Simulation summary

[r2SCAN] Ti5Se4 (#87): elastic tensor component C33 = 167.8 GPa, elastic tensor component C44 = 62.18 GPa, ν (Hill average) = 0.286, longitudinal sound speed in the polycrystalline material = 5.163 km/s, polycrystalline shear wave velocity = 2.826 km/s, θ_D^el = 356.7 K
[r2SCAN+D3(BJ)] BiSb5Te9 (#156), on the lattice of InSb5Te9: elastic tensor component C33 = 41.26 GPa, elastic tensor component C44 = 26.18 GPa, ν (Hill average) = 0.239
[HSE06] ScRuC2 (#129), on the lattice of ScFeC2: elastic tensor component C33 = 514.4 GPa, elastic tensor component C44 = 78.83 GPa, ν (Hill average) = 0.335, longitudinal sound speed in the polycrystalline material = 8.250 km/s, polycrystalline shear wave velocity = 4.106 km/s, θ_D^el = 624.4 K
[PBEsol] CsMgP (#129): elastic tensor component C33 = 23.07 GPa, elastic tensor component C44 = 15.38 GPa, ν (Hill average) = 0.180, longitudinal sound speed in the polycrystalline material = 3.587 km/s, polycrystalline shear wave velocity = 2.241 km/s, θ_D^el = 241.5 K
[PBEsol] ordered Rb1.5KLi0.5Bi (#166): elastic tensor component C33 = 27.63 GPa, elastic tensor component C44 = 2.54 GPa, ν (Hill average) = 0.297
[r2SCAN] LaRhAl4Si2 (#123): elastic tensor component C33 = 184.1 GPa, elastic tensor component C44 = 69.71 GPa, ν (Hill average) = 0.282, longitudinal sound speed in the polycrystalline material = 6.204 km/s, polycrystalline shear wave velocity = 3.421 km/s, θ_D^el = 432.0 K [measured: Debye temperature = 391 K (calorimetric, T^3 term of the heat capacity below 7 K)]
[PBEsol] RhPtAg2Al4 (P4mm): elastic tensor component C33 = 146.3 GPa, elastic tensor component C44 = 64.19 GPa, ν (Hill average) = 0.417
[vdW-DF3-opt1] COSe (#160): elastic tensor component C33 = 38.66 GPa, elastic tensor component C44 = 3.31 GPa, ν (Hill average) = 0.253